First-principles data

1. C2 Si1 Sn1 [P-6m2], in the GeSiC₂ lattice: LDA (remark: without LO-TO splitting) highest zone-center phonon frequency 1179 cm-1
2. La₃BiAl₂O₉ (lanthanum bismuth aluminum oxide) [P4/mmm]: PBE calculated band gap 0.00 eV
3. TaSb (tantalum antimonide) [P6₃/mmc]: PBEsol density of states within about 0.2 eV of the Fermi level 1.423 states/eV per atom
4. As1 Ba1 Ni1 O6 Sr1 [F-43m]: PBEsol volume 11.6 Å³/atom
5. Ca2MgH4Bi2O10 [P-1]: r2SCAN calculated smallest direct gap 1.938 eV
6. cubic RbNbO₃: MACE-MPA-0 (machine-learned potential) volume 13.8 Å³/atom; vs expt.: RbNbO3 (P-1): volume = 17.27 Å³/atom (diffraction)
7. C4 Ge1 Si5 [Cm], (001)-plane biaxial strain: +2.4%: PBEsol volume 12.3 Å³/atom
8. C5 Ge2 Si5 [Cm], 16 GPa: r2SCAN (remark: doubtful: the cells may differ in a second way, such as a distortion that only some of them made, so their differences needn't come from the stated change) lattice constant a 17.50 Å, lattice constant b 2.577 Å, lattice constant c 6.319 Å, density 4.087 g/cm³, shortest distance from Si to its first shell of neighbours 1.784 Å, longest distance from Si to its first shell of neighbours 2.577 Å